La2Pd4Al3Ge (P-4m2); DFT-r2SCAN; spectral extent of optical hyperbolicity 0.00 eV; average interband dielectric loss factor ε″ over the 800–2500 nm band 43
Ga2 Mg3 Sr1 (Immm); DFT-r2SCAN; plasma energy 3.63 eV; rms band velocity at the Fermi level 6.25 ×10⁵ m/s; bulk resistivity × electron mean free path 24.6 ×10⁻¹⁶ Ω m²; smallest intraband plasma frequency 2.80 eV; max. plasma freq. 4.16 eV; ρλ product along the best axis 18.1 ×10⁻¹⁶ Ω m²
Ge1 Na1 (C2/c); r²SCAN shifted to the HSE06 gap; calculated absorption onset relative to the band gap 0.28 eV; photon energy hν at the 10 per micron onset of direct absorption 1.87 eV; 589 nm absorption coefficient due to k-conserving transitions 21 per μm; ideal solar conversion efficiency of a 0.5 micron thick PV cell without phonon-assisted absorption 25.5 %
Ca3GeS4 (Pmm2); DFT-r2SCAN; formation energy from the elements -1.87 eV per atom
Li1 Nb1 O6 U1 (P2$_{1}$/c); DFT-r2SCAN; energy separation between the two highest valence bands 0.00 eV
In7GaBi4 (C2/m); r²SCAN+rVV10; absorptive part of the interband relative permittivity at 0.5 eV 150; absorptive part of the interband relative permittivity at 0.75 eV 82; absorptive part of the interband relative permittivity at 1 eV 53; absorptive part of the interband relative permittivity at 1.25 eV 38; absorptive part of the interband relative permittivity at 1.5 eV 28; absorptive part of the interband relative permittivity at 2 eV 21
TiMnGaC (P-3m1); DFT-r2SCAN; Mn quadrupolar coupling magnitude 10.4 MHz; max. NQR freq. (Mn) 3.11 MHz; zz component of the Ga electric-field-gradient tensor in its principal axis system -12.1 ×10²¹ V/m²; gallium electric field gradient (EFG) asymmetry parameter 0.00; Ga quadrupolar coupling magnitude 50.2 MHz; max. NQR freq. (Ga) 25.1 MHz
K2HgNpCl6 (R3); r²SCAN+rVV10; electron density-of-states effective mass 16 m_e; conduction band effective density of states N$_{c}$ at 300 K 1.7e+21 per cm³; gap to the next-higher conduction band in the same spin channel 0.01 eV; ΔE from CBM to opposite-spin CBM 0.47 eV; hole effective mass m$_{p}$* 4.9 m_e; m$_{dh}$* 3.5 m_e
Co1 Mn2 N8 Sr8 (C2/m); DFT-r2SCAN; minimum manganese–nitrogen bond distance d$_{min}$ 1.70 angstrom; minimum cobalt–nitrogen bond distance d$_{min}$ 1.78 angstrom; minimum strontium–nitrogen bond distance d$_{min}$ 2.51 angstrom
Mn1 P1 S3 (R$\bar{3}$); DFT-HSE06; calculated lowest direct bandgap 3.07 eV; vs experiment: Mn1 P1 S3 (C2/m): band gap = 3.0 eV
Al6 Cu1 Ga12 (R$\bar{3}$); DFT-r2SCAN; V/N 18.1 A^3/atom
O5 Pb1 Pu1 (C2/c); DFT-HSE06; calculated lowest direct bandgap 1.89 eV; calculated band gap in the presence of spin-orbit coupling 1.77 eV
Na1 P2 S6 Sb1 (P2$_{1}$/c); DFT-r2SCAN; 5s-projected electron count per Sb site in the occupied bands 1.9; mean energy of the filled antimony 5s states measured from the valence band edge -7.82 eV; 5p-projected electron count per Sb site in the occupied bands 2.2; 3p-projected electron count per P site in the occupied bands 2.9; 3p-projected electron count per S site in the occupied bands 4.6; mean energy of the filled sulfur 3p states measured from the valence band edge -2.32 eV
Be1 Cr1 Na1 S3 (Cmcm); DFT-HSE06; calculated lowest direct bandgap 2.42 eV
Al1 Fe2 Ga1 Ir2 Ti2 (P$\bar{4}$m2), 57Fe Mössbauer resonance; DFT-r2SCAN; δ(Fe) relative to α-Fe 0.32 mm/s; Fe Mössbauer ΔE$_{Q}$ -0.01 mm/s; zz component of the Fe electric-field-gradient tensor in its principal axis system -0.045 ×10²¹ V/m²; iron electric field gradient (EFG) asymmetry parameter 0.46
Au4 La3 Zn7 (C2/m); DFT-r2SCAN; 5d-projected local density of states at the Fermi level per eV per lanthanum atom 0.96; 4f-projected local density of states at the Fermi level per eV per lanthanum atom 0.11; 5d-projected local density of states at the Fermi level per eV per gold atom 0.062; 3d-projected local density of states at the Fermi level per eV per zinc atom 0.007